Calculations on an Yb substitutional on Sc in tetragonal IrSc₂O₆ (P4₂/mnm, #136) (1-in-8 replacement) with optB86b-vdW (remark: doubtful: it includes the strain energy of another functional's geometry) yield a substitution energy of -0.22 eV.
Calculations on the (100) surface plane of tetragonal Ga₃ZnCa (I4mm, #107) (8.3 Å thick film) with GGA-PBEsol yield a work function of 4.03 eV.
With PBEsol+DMFT, we obtain for BaNb4O6 (P4/mmm) a largest lasting moment of a d shell in the paramagnet of 0.149 μB, a largest instantaneous moment of a d shell of 1.545 μB and a mass enhancement of the quasiparticles of 1.142.
Calculations on the (110) surface plane of cubic NaFr₂AsBr₆ (Fm3̄m, #225) (7.8 Å thick film) with GGA-PBEsol yield a surface energy of 0.13 J/m2.
Calculations on an In substitutional on Ga in orthorhombic gallium tantalate (Pbcn, #60) (1-in-8 replacement) with HSE06 hybrid DFT yield a theoretical widest gap near the Fermi level of 4.697 eV and a theoretical gap between filled and empty levels of 4.697 eV. Experiment gives undoped GaTaO4 (P2/c) a band gap of 4.61 eV (powder, diffuse reflectance).
With vdW-DF3-opt1, we obtain for tetragonal Mo₂Ta (P4/mmm, #123) (remark: doubtful: it includes the strain energy of another functional's geometry) an energy of formation of -0.15 eV/atom.
With SevenNet-0 (machine-learned potential), we obtain for a neutral Sc antisite on the Bi site (3-fold site) in monoclinic Bi₄Sc₂Ba₃ (C2/m, #12) (27 atoms per supercell, pure elements as reference) a defect formation energy of 2.68 eV.
Calculations on the (110) surface plane of tetragonal AlCr₄ (I4/m, #87) (9.0 Å thick film) with HSE03 yield a work function of 3.91 eV.
Calculations on a C substitutional on B in orthorhombic Pt₃B (P222₁, #17) (1-in-8 replacement) with BEEF-vdW yield a density of states within about 0.4 eV of the Fermi level of 0.456 states/eV per atom.
With GGA-PBEsol, we obtain for tetragonal PdKCsH₂ (I4mm, #107) a hole mass (harmonic mean over directions) of 1.720 m_e, a shear modulus (Hill average) of 5.67 GPa, a Young's modulus (Hill average) of 14.96 GPa, an elastic constant C11 of 28.33 GPa and an elastic constant C12 of 13.37 GPa.
With GGA-PBEsol, we obtain for the (001) surface of Ti3Zn2O (P4132) (6.7 Å film) a work function of 3.73 eV.
With r2SCAN+rVV10, we obtain for monoclinic PdTeO₃ (P2₁/m, #11) a volume of 15.1 Å³/atom.